Q: What does MACE-MPA-0 (machine-learned potential) give for monoclinic GeAs$_2$S$_2$Te$_2$ [Cm, #8] (remark: without LO-TO splitting)?
A: The maximum zone-center phonon frequency (no LO-TO splitting) is 360 1/cm.

Q: What does PBEsol give for orthorhombic ordered Ga$_{0.2}$Al$_{0.8}$P [Imm2, #44] (at 1 GPa) (remark: without LO-TO splitting)?
A: The maximum zone-center phonon frequency (no LO-TO splitting) is 453 1/cm.

Task: estimate the PBE+D3(BJ) result for monoclinic HfSSe [C2/m, #12] (+1.2% shear strain between [010] and [100]) (remark: without LO-TO splitting).
Answer: maximum zone-center phonon frequency (no LO-TO splitting) 309 1/cm

Task: estimate the PET-OMAD-S (machine-learned potential) result for NbP [I41md] (-2% uniaxial strain along [110]) (remark: without LO-TO splitting).
Answer: maximum zone-center phonon frequency (no LO-TO splitting) 396 1/cm
Experimentally, unstrained NbP (non-centrosymmetric body-centred tetragonal (NbAs type), I41md) has a highest zone-centre phonon of 389.2 cm⁻¹ (single crystal, 300 K, polarized micro-Raman).

Task: estimate the MACE-MPA-0+D3(BJ) (machine-learned potential) result for wurtzite CdS [P6$_3$mc, #186] (+6.75% shear strain between [11-20] and [0001]) (remark: without LO-TO splitting).
Answer: maximum zone-center phonon frequency (no LO-TO splitting) 290 1/cm
Experimentally, CdS (F-43m) has a highest zone-centre phonon of 246 cm⁻¹ (film, 4.1 nm, 100 K, in situ resonant Raman).

Task: estimate the PBEsol result for orthorhombic LiAuTe [Cmcm, #63] (remark: without LO-TO splitting).
Answer: maximum zone-center phonon frequency (no LO-TO splitting) 249 1/cm

Task: estimate the SevenNet-0 (machine-learned potential) result for tetragonal NbHfO₄ [I4₁/amd, tetragonal] (remark: without LO-TO splitting).
Answer: maximum zone-center phonon frequency (no LO-TO splitting) 591 1/cm

Task: estimate the PBEsol result for monoclinic ordered HfSi$_{0.5}$Ge$_{0.5}$O$_4$ [P2/m, #10] (remark: without LO-TO splitting).
Answer: maximum zone-center phonon frequency (no LO-TO splitting) 858 1/cm